First-principles data

[PET-OMAD-S (machine-learned potential)] SrZrSi2O7 (C2, #5), +1% isotropic strain within the (001) plane: cell volume per atom = 13.0 Å3/atom; vs measured: unstrained SrZrSi2O7 (P21/c): volume = 13.28 Å³/atom (295 K, diffraction)